Benchmark for ErNiB4 (I4/mmm)

Volume. Calculations give 9.82 Å³/atom with r2SCAN meta-GGA. Measurements give 9.97 Å³/atom (diffraction).